Benchmark for CeRhSb (Pnma)

### Volume
| source | value | notes |
|---|---|---|
| r²SCAN+rVV10 | 22.22 Å³/atom | calculated |
| PBE | 22.33 Å³/atom | calculated |
| r2SCAN | 22.56 Å³/atom | calculated |
| lab | 22.42 Å³/atom | 293 K, diffraction |